PbTi<sub>3</sub>O<sub>7</sub> (P2<sub>1</sub>/m)
functional: hybrid DFT (HSE06)
V/N: 12.1 Å^3/atom

TaRu3 (P-6m2)
functional: the RPA on a reaction (on r2SCAN's orbitals, with some energies from r2SCAN)
remark: from its rivals
−ΔE<sub>RPA</sub> for N<sub>2</sub> uptake: 2.73 eV per molecule

Ba<sub>2</sub>CdS<sub>3</sub> (Pnma), gap: G0W0, wavelength: 589, thickness: 500
functional: r2SCAN with independent particles and G0W0's gap, where absorption reaches 1 per μm
photon energy at which the absorption coefficient reaches 1 μm⁻¹: 3.85 eV

Sr<sub>2</sub>CuF<sub>6</sub> (Cmce)
functional: r2SCAN+U+rVV10
remark: the magnetic order is undecided
largest atomic magnetic moment: 0.79 Bohr magnetons
magnetic polarization J: 0.09 T
lowest energy among non-FM spin configurations, referenced to FM: 0.0 meV per magnetic atom

Sb<sub>2</sub>(SO<sub>3</sub>)<sub>2</sub>(SO<sub>4</sub>) (C2/c)
functional: HSEsol
total magnetic moment per atom: 0.00 μB/atom

mitrofanovite Pt3Te4 (R-3m)
functional: rev-vdW-DF2
V/N: 23.9 Å^3/atom
experimental value: volume 23.21 Å³/atom (diffraction)

MgMn<sub>8</sub>Si<sub>10</sub>O<sub>30</sub> (P1)
functional: hybrid DFT (HSE06)
calculated bandgap: 1.97 eV

Fe<sub>13</sub>Ge<sub>2</sub>(1-21) slab (P-1)
functional: DFT (r2SCAN)
surface energy σ: 2.15 J m⁻²